Computed values

Task: estimate the hybrid DFT (HSE06) result for RbZrS2F [P21/m].
Answer: calculated direct band gap 2.64 eV

Task: estimate the hybrid DFT (HSE06) result for ordered SiI₀.₅Br₀.₅ [No. 156].
Answer: calculated direct band gap 1.49 eV

Task: estimate the hybrid DFT (HSE06) result for sulvanite-type copper niobium selenide.
Answer: calculated direct band gap 2.79 eV, ρ 5.27 g/cc and energy above the convex hull of competing phases -131 meV/atom
Measurements on Cu3NbSe4 (P-43m) find a smallest direct gap of 2.45 eV (powder, optical absorption).

Task: estimate the hybrid DFT (HSE06) result for Ba2Cd2SbAs2 [C2/m].
Answer: calculated direct band gap 0.63 eV

Task: estimate the hybrid DFT (HSE06) result for Ca3GeSe4 [Pmn21].
Answer: calculated direct band gap 1.53 eV

Q: What does hybrid DFT (HSE06) give for ordered K₀.₂₅Na₀.₇₅H [No. 166]?
A: The calculated direct band gap is 4.71 eV.

Q: What does hybrid DFT (HSE06) give for KPt₂S₃ [No. 166]?
A: The calculated direct band gap is 2.12 eV.

Task: estimate the hybrid DFT (HSE06) result for CaMgGe [No. 129].
Answer: calculated direct band gap 0.55 eV

Q: What does hybrid DFT (HSE06) give for HgF2 [P63mc]?
A: The calculated direct band gap is 2.57 eV.

Q: What does DFT-PBEsol give for Li3BiBrCl5 [P1]?
A: The calculated direct band gap is 3.58 eV.

Task: estimate the DFT (r2SCAN) result for Sr₂BiTaO₆ [No. 4].
Answer: calculated direct band gap 3.86 eV

Task: estimate the hybrid DFT (HSE06) result for BeInAlTe₄ [No. 82].
Answer: calculated direct band gap 1.92 eV

Q: What does DFT (r2SCAN) give for TlNbO₄ [No. 15]?
A: The calculated direct band gap is 2.22 eV.

Q: What does hybrid DFT (HSE06) give for Rb₃TlF₆ [No. 148]?
A: The calculated direct band gap is 5.92 eV.

Task: estimate the hybrid DFT (HSE06) result for CsCu₂O(OH) [No. 8].
Answer: calculated direct band gap 2.59 eV

Task: estimate the hybrid DFT (HSE06) result for Sr4SbBr5 [Immm].
Answer: calculated direct band gap 2.07 eV

Q: What does rev-vdW-DF2 give for NbHS₂ [No. 194]?
A: The calculated direct band gap is 1.95 eV.

Q: What does r2SCAN+rVV10 give for LiClF₂ [No. 12]?
A: The calculated direct band gap is 2.35 eV.

Task: estimate the hybrid DFT (HSE06) result for KIn(CO₃)₂ [No. 148].
Answer: calculated direct band gap 6.06 eV

Task: estimate the hybrid DFT (HSE06) result for MgGeN₂ (magnesium germanium nitride) [No. 26].
Answer: calculated direct band gap 3.45 eV and ρ 4.45 g/cc
In the lab, MgGeN2 (Pna21) shows a band gap of 4.28 eV (film, optical transmittance) and a density of 4.41 g/cm³ (X-ray density, X-ray powder diffraction).

Task: estimate the r2SCAN+rVV10 result for ZnBeGe₂N₄ [No. 31].
Answer: calculated direct band gap 2.87 eV

Q: What does hybrid DFT (HSE06) give for Nd₂TiO₂Se₃ [No. 20] (remark: 4f levels left out)?
A: The calculated direct band gap is 1.17 eV.

Q: What does hybrid DFT (HSE06) give for CsSbSe₂ [No. 14]?
A: The calculated direct band gap is 2.19 eV.

Q: What does DFT (r2SCAN) give for KHfF5 [C2/c]?
A: The calculated direct band gap is 8.09 eV.

Q: What does hybrid DFT (HSE06) give for K2PdP2 [Cmcm]?
A: The calculated direct band gap is 1.89 eV.

Task: estimate the hybrid DFT (HSE06) result for BaLaO(BO₃) [No. 187].
Answer: calculated direct band gap 4.53 eV

Q: What does hybrid DFT (HSE06) give for Ag₂Cd₅In₄Se₁₂ [No. 4]?
A: The calculated direct band gap is 1.54 eV.

Q: What does hybrid DFT (HSE06) give for Lu₂O₂S (lutetium oxysulfide) [No. 164]?
A: The calculated direct band gap is 4.24 eV.
As measured, it has an optical gap of 4.48 eV (at an unstated temperature, by diffuse reflectance, on a powder).

Q: What does hybrid DFT (HSE06) give for La₄BiO₄(SO₄)(OH)S₂ [No. 7]?
A: The calculated direct band gap is 3.02 eV.

Q: What does hybrid DFT (HSE06) give for Cu₂MgGeTe₄ [No. 31]?
A: The calculated direct band gap is 1.10 eV.

Task: estimate the hybrid DFT (HSE06) result for AuI (gold(I) iodide) [No. 141].
Answer: calculated direct band gap 2.99 eV

Task: estimate the hybrid DFT (HSE06) result for GeICl [No. 186].
Answer: calculated direct band gap 3.14 eV